compound, symmetry, method, remark, result, experiment
NH4Cl, P-43m, LDA, -, isotropic shear modulus 17.7 GPa; isotropic Young's modulus 45.7 GPa; isotropic Poisson's ratio 0.287; elastic constant C11 55.8 GPa; elastic constant C12 25.6 GPa; elastic constant C13 25.6 GPa, -
zinc-blende InAs, -, BEEF-vdW, -, longitudinal speed of sound 3.85 km/s; transverse speed of sound 2.16 km/s; Debye temperature 228 K, "longitudinal speed of sound 4.28 km/s, transverse speed of sound 2.35 km/s, Debye temperature 249 K (bulk value)"
P-phase NaNbO3, Pbcm, GGA-PBEsol, -, formation energy -2.56 eV/atom, formation enthalpy -1315.9 kJ/mol (298 K)
α-La2S3, -, r2SCAN+D4, -, lattice constant a 7.596 Å; lattice constant b 4.152 Å; lattice constant c 15.860 Å, "a = 7.66, b = 4.22, c = 15.95 Å (diffraction, on the paper's own axes)"
Eu3In2P4, "Pnnm, orthorhombic", revPBE+D3, -, net magnetic moment 2.33 μB/atom, -
Na2MoO4, "Fd-3m, cubic", r²SCAN, -, static dielectric constant 5.9, "static permittivity 4.1 (α, ceramic, at 13.394 GHz, sintered at 660 °C)"
CuAu-I-type MnPt, -, GGA-PBE, -, lattice constant c 3.715 Å, c = 3.67 Å (powder)
MnSiO3, P21/c, r2SCAN+D3, D3 may have made this false, lattice constant a 9.564 Å; lattice constant b 9.177 Å; lattice constant c 5.276 Å; cell angle β 103.05 degrees, -